DFT results

Compound; Symmetry; System; observed; Method; Remark; Result
trigonal Ti3C2N; P-3m1; [1-100] axis strained uniaxially by +1.6%; -; GFN1-xTB (tight binding); -; volume 9.7 Å³ per atom
tetragonal CuGaSe2; P-4m2; -; CuGaSe2 (I-42d): volume 21.76 Å³/atom (293 K, diffraction); LDA; -; volume 21.0 Å³ per atom
Na6Ga2As3P; Cm; -; -; HSE06; -; calculated band gap 1.53 eV
B20 RuGe; P213; -3% uniaxial strain along [001], other dimensions held; -; SOGGA; -; "energy relative to the unstrained cell 13.36 meV/atom; uniaxial stress, positive in tension -10.56 GPa"
tetragonal SnGe4C; I-4m2; -0.75% biaxial strain parallel to (001); -; r²SCAN; doubtful: the average over energy may be far from the value at the Fermi level itself, and can even change the other way; density of states within about 0.2 eV of the Fermi level 0.170 states/eV per atom
tetragonal MgTe; P42/mnm; -; MgTe (P63mc): volume 33.00 Å³/atom (diffraction); PET-MAD-S 1.6+D3(BJ) (machine-learned potential); -; volume 34.6 Å³ per atom
BaCuAs2; Cmcm; -; -; PBEsol; -; lowest optical phonon at the zone centre (negative if imaginary) 73.18 cm⁻¹
monoclinic GeSi3; P2/m; under biaxial strain of -1.5% in the (010) plane, other dimensions fixed; -; HSE06; -; "calculated smallest direct gap 0.674 eV; energy relative to the unstrained cell 7.048 meV/atom; mean in-plane stress, positive in tension -3.744 GPa"
SrO2; C2/c; -0.75% biaxial strain in the (001) plane; unstrained SrO2 (I4/mmm): volume 13.76 Å³/atom (diffraction); PBEsol; -; volume 14.7 Å³ per atom
trigonal Sn2S2SeTe; P3m1; [1-100] axis strained uniaxially by +0.5%; -; HSE06+D3(BJ); -; calculated band gap 0.00 eV
LaPtSn3; I4mm; -; -; HSE06; without LO-TO splitting; highest zone-center phonon frequency 198 cm⁻¹
tetragonal Cr5Al; P4/mmm; -; -; EV93; doubtful; "density of states within about 0.2 eV of the Fermi level 0.166 states/eV per atom; spin polarisation near the Fermi level -58.75 %; largest spin moment on one atom 2.252 μB"
MgHg3SeTe3; R3m; -; -; PBEsol; -; volume 32.6 Å³ per atom
monoclinic B2S2O9; C2; -; -; r2SCAN+D3(BJ); -; formation energy -1.78 eV per atom
rhombohedral Sc3In2AgSe8; R3m; -; -; r²SCAN; -; hole mass (harmonic mean over directions) 0.542 m_e
tetragonal Sc3Mn2Pd; P4/mmm; -; -; r²SCAN; -; net magnetic moment 1.08 μB per atom
monoclinic HfGe3S2Se6; Pm; -; -; optB88-vdW; -; density of states within about 0.4 eV of the Fermi level 0.353 states/eV per atom
monoclinic Si2SeO3; C2; -; -; LDA; doubtful: it includes the strain energy of another functional's geometry; formation energy -2.28 eV per atom
tetragonal Li2GaBS4; I-4; -; -; r²SCAN; -; volume 17.4 Å³ per atom
trigonal RaSr2Se3; P-3m1; +2% biaxial strain parallel to (11-20); -; PBEsol; -; volume 33.3 Å³ per atom
hexagonal RuGa2Al6; P-62m; -; -; r2SCAN-L; -; density of states within about 0.2 eV of the Fermi level 0.250 states/eV per atom
hexagonal Ru5Ni; P-6m2; 5 GPa; -; PBEsol; -; volume 12.7 Å³ per atom
LaAlSb2S6; R3m; -; -; HSE06+D3(BJ); -; calculated band gap 1.31 eV
trigonal BaIrSiO6; P312; -; -; LDA; doubtful; volume 13.3 Å³ per atom
CsBr3; P-1; -; CsBr3 (Pnma): formation enthalpy -432.6 kJ/mol (298.15 K, National Bureau of Standards evaluation of measurements); MS-PBEl; doubtful: it includes the strain energy of another functional's geometry; formation energy -1.03 eV per atom
hexagonal La2O3; P-3m1; -; band gap 6.0 eV; r2SCAN0; -; calculated band gap 6.27 eV
Pb4CGe3; P-4m2; +3% biaxial strain in the (001) plane, other dimensions held; -; MACE-MPA-0 (machine-learned potential); -; "energy relative to the unstrained cell 12.67 meV/atom; mean in-plane stress, positive in tension 2.205 GPa"
orthorhombic Ta2NbB4; Immm; in the unit cell of Ta2VB4; -; r2SCAN+SOC; -; density of states within about 0.2 eV of the Fermi level 0.247 states/eV per atom
cubic HfNi4Au; F-43m; -; -; MACE-MPA-0 (machine-learned potential); -; formation energy -0.44 eV per atom
scheelite-type YVO4; -; -; YVO4 (I41/amd): thermal conductivity 7 W/(m K) (single crystal, along a, undoped, approximate literature average), thermal conductivity 8.9 W/(m K) (in the basal plane, 295 K, quasi-one-dimensional flash method), thermal conductivity 9.5 W/(m K) (single crystal, along c, undoped, approximate literature average); r²SCAN; -; "lowest optical phonon at the zone centre (negative if imaginary) 151.8 cm⁻¹; mean lattice thermal conductivity at 300 K 7.393 W/(m K); lattice thermal conductivity across the c axis at 300 K 7.894 W/(m K); lattice thermal conductivity along the c axis at 300 K 6.391 W/(m K); mean lattice thermal conductivity at 300 K with a single isotope of each element 7.397 W/(m K)"
trigonal TaWTi2C4; P3m1; -; -; PET-OMat-S (machine-learned potential); -; lowest optical phonon at the zone centre (negative if imaginary) 78.51 cm⁻¹
tetragonal CdHgZn2Se4; P-42m; -; -; PBEsol; -; "shear modulus (Hill average) 20.46 GPa; Young's modulus (Hill average) 54.92 GPa; elastic constant C11 73.27 GPa; elastic constant C12 48.93 GPa; elastic constant C13 50.13 GPa"